Calculated properties

When Cr4BC (P4/mbm, No. 127) (2:2 superlattice) is calculated with HSE12, the volume is 9 Å³/atom. We ran MACE-MPA-0 (machine-learned potential) on Cu2CeLaSi2 (P-3m1, No. 164) (1:1 superlattice) and found that its volume is 21 Å³/atom. When ZnSiAsP (I212121) (1 + 1 superlattice) is calculated with PET-OMAD-S+D3(BJ) (machine-learned potential), the volume is 19 Å³/atom. When CoScBC (Pmm2, No. 25) (1:1 superlattice) is calculated with HISS, the volume is 11 Å³/atom. When V2Ta (Fd-3m) is measured, the volume is 15.29 Å³/atom (diffraction). When C15 V2Ta is calculated with DFT (LDA), the volume is 14 Å³/atom. When IrGe (Pnma) is measured, the volume is 15.37 Å³/atom (diffraction). We ran DFT (r2SCAN) on IrGe (P63/mmc, No. 194) and found that its volume is 16 Å³/atom. When Au4AgSr (P-6m2, No. 187) is calculated with PET-MAD-S 1.6 (machine-learned potential), the volume is 21 Å³/atom. We ran DFT-PBEsol on Zr2CN (P4/mmm) (1 + 1 superlattice) and found that its volume is 12 Å³/atom. We ran hybrid DFT (HSE06) on ordered Hf0.5Zr0.5CuGa (P-3m1, No. 164) (1:1 superlattice) and found that its volume is 16 Å³/atom. We ran HSEsol+SOC on LuYGe2 (Pbcm, No. 57) (2:2 superlattice) and found that its volume is 21 Å³/atom. When IrGeP (Pmn21, No. 31) is calculated with DFT (r2SCAN), the volume is 16 Å³/atom. We ran DFT-PBEsol on Ni2MgSrSi2 (P-3m1, No. 164) and found that its volume is 17 Å³/atom. When Co2NiPdSi4 (P1) (1 + 1 superlattice) is calculated with DFT-PBEsol, the volume is 12 Å³/atom. When PdAu (Fd-3m) (2 + 2 superlattice) is calculated with TPSS, the volume is 16 Å³/atom. We ran PET-OMat-S (machine-learned potential) on ZnMnSr2O2Se2 (P3m1, No. 156) and found that its volume is 22 Å³/atom. When ordered Cd0.5Hg0.5CN2 (P-3m1, No. 164) (3:3 superlattice) is calculated with DFT-PBEsol, the volume is 13 Å³/atom.